Within GGA-PBEsol, Sn3Sb2 (space group Pn-3m, No. 224) (+1% biaxial strain in the (001) plane) is found to have a volume of 35 Å³/atom.
Ba4HfZrNb2O12 (space group P4/mmm, No. 123) was studied in SevenNet-0 (machine-learned potential), where its volume equals 15 Å³/atom.
Within MACE-MPA-0+D3(BJ) (machine-learned potential), YGaN2 (space group P-4m2, No. 115) is found to have an energy of formation of -0.9 eV/atom.
Mo2O3S3 (space group Cmm2, No. 35) was studied in PBE+D3(BJ), where its energy of formation equals -1.0 eV/atom.
Within GGA-PBE, HfTa3Si4 (space group Pmm2, No. 25) (remark: doubtful: it includes the strain energy of another functional's geometry) is found to have an energy of formation of -0.3 eV/atom.
ordered Ge0.5Si0.5O2 (space group Cmmm, No. 65) was studied in SevenNet-l3i5+D3(BJ) (machine-learned potential) (remark: without LO-TO splitting), where its top optical phonon equals 873 cm-1.
alpha-GeTe (space group R3m) (at 6 GPa) was studied in r2SCAN meta-GGA (remark: without LO-TO splitting), where its top optical phonon equals 134 cm-1. As measured, GeTe (rhombohedral, R3m) at ambient pressure has a highest zone-centre phonon of 122 cm⁻¹ (A1 mode, Raman).
MoP (space group P-6m2) (-1.2% biaxial strain in the (0001) plane) was studied in GGA-PBE, where its volume equals 14 Å³/atom. As measured, unstrained MoP (P-6m2) has a volume of 14.35 Å³/atom (diffraction).
Within DFT-LDA, Pb4C3Ge (space group P3m1) is found to have a volume of 20 Å³/atom.
Within GGA-PBE, lutetium fluoride (space group P-3m1, No. 164) (-1.2% biaxial strain in the (0001) plane) (remark: without LO-TO splitting) is found to have a top optical phonon of 450 cm-1. In the lab, unstrained LuF3 (Pnma) shows a highest zone-centre phonon of 528 cm⁻¹ (295 K, polarized Raman).
Mg2Zn4SSe5 (space group P3m1) (-0.8% biaxial strain in the (0001) plane) was studied in GGA-PBE, where its volume equals 24 Å³/atom.
cesium hexachlorotitanate (space group Fm-3m, No. 225) was studied in GGA-PBE (remark: doubtful), where its hole mass (harmonic mean over directions) equals 2.597 m_e.